Calculated properties

Crystal; Symmetry; Functional; ΔH_f [eV/atom]; experimental value
manganese(II) arsenate; P2₁/c, #14; r2SCAN+U; -1.82; Mn3(AsO4)2 (phase not stated): formation enthalpy -2366.3 kJ/mol, or -1.8865 eV/atom (single crystal, 298.15 K)
Bi₆GeTe₁₀; R3̄m, #166; r2SCAN+rVV10; -0.24; formation enthalpy -312.8 kJ/mol, or -0.1907 eV/atom (powder, 298 K, EMF of concentration cells)